Simulation summary

Q: What does GFN1-xTB (tight binding) give for ordered Ga0.375Al0.625P0.125As0.875 (space group R3m)?
A: The volume is 22.4 Å³/atom.

Q: What does SevenNet-l3i5 (machine-learned potential) give for CuPS3 (space group P4_2/mnm) (pressurized to 1 GPa)?
A: The volume is 21.0 Å³/atom.

Q: What does PET-OMat-S (machine-learned potential) give for TaTiRu2 (space group P4/mmm)?
A: The volume is 15.3 Å³/atom.

Q: What does DFT (PBEsol) give for MgZn5S3Te3 (space group P3m1)?
A: The volume is 24.1 Å³/atom.

Q: What does SOGGA give for La6Co2Pt (space group P-31m)?
A: The volume is 30.1 Å³/atom.

Task: estimate the rSCAN result for L12 ZrPt3.
Answer: volume 16.3 Å³/atom
Measurements on it find a volume of 15.88 Å³/atom (diffraction).

Q: What does HSE06 hybrid DFT give for CaAg2GeS4 (space group I-42m)?
A: The volume is 21.9 Å³/atom.

Task: estimate the HSE06 hybrid DFT result for Zn2SeTe (space group R3m) (R3m order with 38% unlike pairs).
Answer: volume 26.0 Å³/atom

Task: estimate the r2SCAN meta-GGA result for ordered Hf0.5Zr0.5TiAs (space group Cmcm).
Answer: volume 17.5 Å³/atom

Task: estimate the r2SCAN meta-GGA result for Ta3HfO8 (space group Pmmm).
Answer: volume 10.4 Å³/atom

Task: estimate the MACE-MPA-0 (machine-learned potential) result for Hf4Pd2AgAu5 (space group I4mm) (ordered I4mm structure with 40% unlike-atom pairs).
Answer: volume 18.2 Å³/atom

Q: What does SevenNet-0 (machine-learned potential) give for Mn2Rh3Ge (space group P-3m1)?
A: The volume is 14.1 Å³/atom.

Task: estimate the r2SCAN meta-GGA result for YFeGa (space group P4/nmm).
Answer: volume 18.8 Å³/atom

Task: estimate the r2SCAN meta-GGA result for Cu4In3Sn2Sb (space group P3m1).
Answer: volume 20.3 Å³/atom

Task: estimate the vdW-DF2 result for Ag3CuCl8 (space group R-3m).
Answer: volume 23.6 Å³/atom

Q: What does SevenNet-l3i5 (machine-learned potential) give for Mg2ZrCu (space group I4/mmm)?
A: The volume is 19.5 Å³/atom.

Q: What does r2SCAN meta-GGA give for MoP (space group P6_3/mmc)?
A: The volume is 14.5 Å³/atom.
In the lab, MoP (P-6m2) shows a volume of 14.35 Å³/atom (diffraction).

Q: What does PET-OMat-S (machine-learned potential) give for SrMg2Ni (space group Cmcm)?
A: The volume is 24.1 Å³/atom.

Q: What does rVV10 give for C6H18Cr2N12 (space group R-3)?
A: The volume is 10.2 Å³/atom.

Q: What does PET-OMAD-S (machine-learned potential) give for Ag3TlZrS4 (space group P-43m)?
A: The volume is 26.2 Å³/atom.

Task: estimate the HSE06 hybrid DFT result for La2TiZnAs2O2 (space group P-4m2) (uniaxial [100] strain of -1.5%).
Answer: volume 19.0 Å³/atom

Task: estimate the HSE06 hybrid DFT result for Au7Ag2 (space group P-31m).
Answer: volume 17.6 Å³/atom

Task: estimate the r2SCAN meta-GGA result for beta-Nb2C (space group P-31m) (uniaxial [11-20] strain of -3%).
Answer: volume 13.9 Å³/atom

Task: estimate the EAM (force field) result for Co5Pd (space group P4/mmm) (under biaxial strain of +3% in the (110) plane).
Answer: volume 12.1 Å³/atom